{"formula": "MgYAlGe2", "sg": "No. 156", "xc": "r2SCAN", "volume [Å³ per atom]": 21.8}
{"formula": "CaAl2S4", "sg": "No. 166", "xc": "vdW-DF3-opt2", "volume [Å³ per atom]": 22.2}
{"formula": "BaHfN2", "sg": "No. 129", "xc": "r2SCAN", "volume [Å³ per atom]": 17.9}
{"formula": "Ca3Al2S6", "sg": "R3", "xc": "PET-OMAD-S (machine-learned potential)", "volume [Å³ per atom]": 24.3}
{"formula": "MgZn3Se3Te", "sg": "P3m1", "case": "-0.5% biaxial strain in the (11-20) plane", "xc": "PET-OMAD-S (machine-learned potential)", "volume [Å³ per atom]": 24.6}
{"formula": "Mg2YAu2", "sg": "No. 139", "xc": "LDA", "volume [Å³ per atom]": 20.1}
{"formula": "LiLuZn", "sg": "No. 189", "xc": "MS-B86bl", "volume [Å³ per atom]": 20.0}
{"formula": "Ca3SSe2", "sg": "Immm", "xc": "PET-OMat-S (machine-learned potential)", "volume [Å³ per atom]": 25.4}
{"formula": "4H-SiC", "xc": "PET-OMAD-S (machine-learned potential)", "volume [Å³ per atom]": 10.4, "observed": "SiC (R3m): volume 10.34 Å³/atom (diffraction)"}
{"formula": "CsLiZnS2", "sg": "No. 119", "xc": "HSE06", "volume [Å³ per atom]": 23.4}
{"formula": "Mg3Cd2HgS6", "sg": "No. 156", "xc": "PBEsol", "volume [Å³ per atom]": 23.8}
{"formula": "In2BiSbS6", "sg": "No. 31", "case": "biaxially strained by +1.5% in the (100) plane", "xc": "r2SCAN", "volume [Å³ per atom]": 25.2}
{"formula": "NbCu3", "sg": "No. 221", "xc": "HSE06", "volume [Å³ per atom]": 14.0}
{"formula": "Ca2Au2SeTeF2", "sg": "P4mm", "xc": "LDA", "volume [Å³ per atom]": 18.2}
{"formula": "CsRbBi2S4", "sg": "No. 5", "xc": "r2SCAN", "volume [Å³ per atom]": 36.1}
{"formula": "MgPd5As", "sg": "P4/mmm", "xc": "HSE06", "volume [Å³ per atom]": 15.7}